formula, symmetry, functional, result, measured
ErCrO4, I41/amd, r2SCAN+U, volumetric mass density 6.12 g cm⁻³; energy above the convex hull of competing phases -12 meV/atom, -
KNiF4, #189, r2SCAN+U, calculated Eg^dir 1.09 eV, -
Rb2MnCl6, #225, r2SCAN+U+rVV10, cell volume per atom 25.8 A^3/atom, volume 26.45 Å³/atom (diffraction)
Li3AsSe4, #121, r2SCANh, cell volume per atom 23.8 A^3/atom, -